1. stannic sulfide, sheet, +4.5% in-plane biaxial strain: PET-MAD-S 1.6 (machine-learned potential) strain energy per atom 44.88 meV per atom, average in-plane stress (tensile positive) 3.749 N/m
2. Ti₂CSi (Pmmn): r²SCAN N(E) within ~0.2 eV of EF 0.348 states/eV per atom
3. HfSi₃O₈ (P3m1): MACE-MPA-0+D3(BJ) (machine-learned potential) volume per atom 19.9 Å3/atom
4. Nb₂TaGeO₈ (Pmm2): SevenNet-l3i5 (machine-learned potential) (remark: doubtful: it relaxed to a cell whose proportions differ from the given one's by over 8%) lowest q = 0 optical phonon frequency ν_opt (minus sign if imaginary) -153.1 cm⁻¹
5. GeSi₂O₆ (C2), uniaxial strain ε = -2.4% along [100]: HSE06 calculated energy gap 6.55 eV
6. plumbous oxide, sheet, uniaxial ΔL/L0 = -1.5% along the in-plane direction orthogonal to a shortest lattice vector: HSE06@PBE electron affinity 1.85 eV
7. tellurium(IV) fluoride (P2₁2₁2₁): LDA harmonic mean of the directional hole effective masses 0.690 m_0
8. Ag3Li3Sn2 (Pmm2): PET-OMAD-S (machine-learned potential) enthalpy of formation -0.28 eV per atom
9. yttrium orthotantalate (P4̄m2): r²SCAN (remark: doubtful: it includes the strain energy of another functional's geometry) enthalpy of formation -3.36 eV per atom [experiment: YTaO4 (M' monoclinic, P2/c): formation enthalpy -2067 kJ/mol (powder, 298 K, oxide melt solution calorimetry with literature oxide enthalpies)]
10. Na₂AlBC₂ (P6̄m2): MACE-MPA-0 (machine-learned potential) enthalpy of formation 0.36 eV per atom
11. Cu₃NbSe₂S₂ (Cmm2), biaxially strained by +0.5% in the (001) plane: LDA harmonic mean of the directional hole effective masses 0.644 m_0
12. ZrP2 (P6/mmm): LDA enthalpy of formation -0.47 eV per atom